Calculations on rhombohedral antimony triazide (R-3) with HSE06 yield a theoretical lowest direct bandgap of 3.66 eV and a theoretical band gap including spin-orbit coupling of 3.44 eV.
Calculations on cubic Re3Ni intermetallic (Pm-3m) with r2SCAN yield a bulk modulus B of 356 GPa.
Calculations on a carbon interstitial defect (C_{i}) in orthorhombic NbW5 intermetallic (Cmmm) with r2SCAN yield a V(host + one C atom) − V(host) of 9.4 Å³ and a ΔM_tot of the cell on adding one C atom of 0.00 μB.
Calculations on rhombohedral MgBa2C6O6N6 (R-3) with r2SCAN yield a volume of 11.4 A^3/atom. Measurements on MgBa2C6O6N6 (R-3) find a volume of 11.37 Å³/atom (153 K, diffraction).
With r2SCAN, we obtain for tetragonal SrCa2Mg intermetallic (P4mm) a ρ_calc of 1.98 g/cm^3, a signed distance to the hull of all other phases (positive above) of 32 meV atom⁻¹, a cohesive energy of 1.94 eV per atom and a density of states at the Fermi level of 1.05 per eV per atom.
With r2SCAN, we obtain for tetragonal Sn3Be8RuSi4P16 (I-4) a theoretical bandgap energy of 0.73 eV.
Calculations on Mg2NbN3 (Cc) with HSE06 yield a volume of 10.4 A^3/atom.
With PBEsol, we obtain for VCr (Pm-3m) a magnetization M of 0.00 Bohr magnetons per atom.